| compound | symmetry | case | measured | method | remark | result |
|---|---|---|---|---|---|---|
| CoI3 | C2/m | -1.6% uniaxial strain along [010] | - | DFT (LDA) | - | mean atomic volume 27.1 Å³/atom |
| Pb3CGe2 | P-4m2 | - | - | PBEsol+D3(BJ) | doubtful: it includes the strain energy of another functional's geometry | enthalpy of formation 0.83 eV atom⁻¹ |
| PtHfMoS6 | P3m1 | - | - | hybrid DFT (HSE06) | - | DOS near E$_{F}$ (about ±0.2 eV) 0.095 states/eV per atom |
| Ba2OTe | P4/nmm | -3% biaxial strain in the (001) plane, other dimensions held | unstrained Ba2OTe (P4/nmm): optical gap = 3.0 eV (approximate value) | hybrid DFT (HSE06) | - | calculated minimum direct energy gap 2.539 eV; median optical transition energy 6.652 eV; E$_{strained}$ − E$_{unstrained}$ 21.64 meV per atom; mean in-plane stress (negative in compression) -3.733 GPa |
| Cu3W13 | Amm2 | - | - | hybrid DFT (HSE06) | - | calculated bandgap energy 0.00 eV |
| Mg$_{2}$ZrTaN$_{4}$ | Imma, no. 74 | Imma atomic arrangement with 46% mixed pairs | - | DFT (r2SCAN) | - | DOS near E$_{F}$ (about ±0.4 eV) 0.207 states/eV per atom; energy difference ΔE with respect to the P2/m ordered configuration -5.637 meV per atom |
| HfSiO$_{4}$ | F$\bar{4}$3m, no. 216 | ε_[110] = -1.2%, uniaxial | unstrained HfSiO4 (I41/amd): volume = 10.73 Å³/atom (diffraction) | SCAN+rVV10 | - | mean atomic volume 22.5 Å³/atom |
| Cs2AgIrCl6 | Fm-3m | - | - | DFT (r2SCAN) | - | hole effective mass m$_{h}$* harmonically averaged over directions 2.658 m0 |
| La$_{2}$Pd$_{4}$Pt$_{2}$Si | C2/m, no. 12 | - | - | PET-OMat-S (machine-learned potential) | - | wavenumber of the lowest-lying optical phonon at the Brillouin zone centre (negative if imaginary) 50.71 cm⁻¹ |
| Zr$_{2}$TiBi | Cmcm, no. 63 | - | - | SOGGA11 | doubtful: it relaxed to a cell whose proportions differ from the given one's by over 8% | DOS near E$_{F}$ (about ±0.2 eV) 1.183 states/eV per atom |
| C$_{3}$FBrTe$_{3}$ | P2$_{1}$/c, no. 14 | pressure: 4 GPa | - | DFT (r2SCAN) | - | calculated minimum direct energy gap 1.054 eV |
| Cr$_{4}$C$_{3}$O | Cmmm, no. 65 | - | - | HSEsol | - | total magnetic moment per atom 1.23 μB per atom |
| MoAg2Co | Cmcm | - | - | DFT (PBEsol) | - | DOS near E$_{F}$ (about ±0.2 eV) 1.125 states/eV per atom |
| Ni$_{2}$AgAl$_{4}$ | R3m, no. 160 | - | - | WC | - | DOS near E$_{F}$ (about ±0.2 eV) 0.442 states/eV per atom |
| Ga$_{4}$Al$_{3}$N$_{7}$ | R3m, no. 160 | - | - | DFT (PBEsol) | - | conduction-band effective mass 0.34 m0 |
| ordered ScNbFeSi$_{0.5}$Ge$_{1.5}$ | Cm, no. 8 | ε$_{biax}$ = -0.75% in the (100) plane | - | r2SCAN+SOC | - | calculated bandgap energy 0.00 eV |
| Y3Cu4Ge4 | Immm | - | - | vdW-DF2 | doubtful: it includes the strain energy of another functional's geometry | enthalpy of formation -0.46 eV atom⁻¹ |
| Ti$_{3}$ZrNb$_{2}$GeSi$_{2}$ | Amm2, no. 38 | - | - | DFT (r2SCAN) | - | mean atomic volume 16.6 Å³/atom |
| CaPt$_{2}$GaPb | P4/nmm, no. 129 | - | - | DFT (r2SCAN) | - | DOS near E$_{F}$ (about ±0.2 eV) 0.480 states/eV per atom |
| antiperovskite Ba$_{3}$SnO | Pm$\bar{3}$m, no. 221 | - | volume = 32.34 Å³/atom (diffraction) | SevenNet-0 (machine-learned potential) | - | mean atomic volume 33.7 Å³/atom |
| Ca5Cd | C2/m | - | - | PET-OMat-S (machine-learned potential) | without LO-TO splitting | highest optical phonon frequency at Γ 158 cm⁻¹ |
| La$_{4}$Hf$_{2}$O | I4/mmm, no. 139 | - | - | DFT (PBEsol) | - | enthalpy of formation -0.38 eV atom⁻¹ |
| alpha-O | - | pressure: 4.5 GPa | - | HSE06+D3 | - | conduction-band effective mass 1.48 m0 |
| Li2TeF6 | P-31m | P-31m order with 33% unlike pairs | - | DFT (PBEsol) | - | enthalpy of formation -2.00 eV atom⁻¹ |
| Pd6AuCu | P4/mmm | -1.2% uniaxial strain along [001] | - | DFT (PBEsol) | - | calculated bandgap energy 0.00 eV |
| SrH2F4 | Fddd | - | - | DFT (r2SCAN) | - | incompressibility 49 GPa |
| Nb$_{3}$V | Cmcm, no. 63 | - | - | BEEF-vdW | - | calculated bandgap energy 0.00 eV |
| KAlTe2 | Immm | - | - | AM05 | - | conduction-band effective mass 0.47 m0 |
| Ge$_{2}$SnTe$_{4}$ | C2/m, no. 12 | - | - | LAK | doubtful: it includes the strain energy of another functional's geometry | enthalpy of formation 0.06 eV atom⁻¹ |
| PbBi$_{2}$S$_{4}$ | R$\bar{3}$m, no. 166 | - | - | LDA (VWN) | - | calculated minimum direct energy gap 0.692 eV |
| ordered SrHf$_{0.5}$Ti$_{0.5}$O$_{3}$ | Fm$\bar{3}$m, no. 225 | pressure: 10 GPa | - | DFT (r2SCAN) | - | conduction-band effective mass 0.62 m0 |
| CaRh$_{2}$O$_{6}$ | P$\bar{3}$1m, no. 162 | in the SrRh$_{2}$O$_{6}$ lattice | - | DFT (r2SCAN) | - | total magnetic moment per atom 0.44 μB per atom |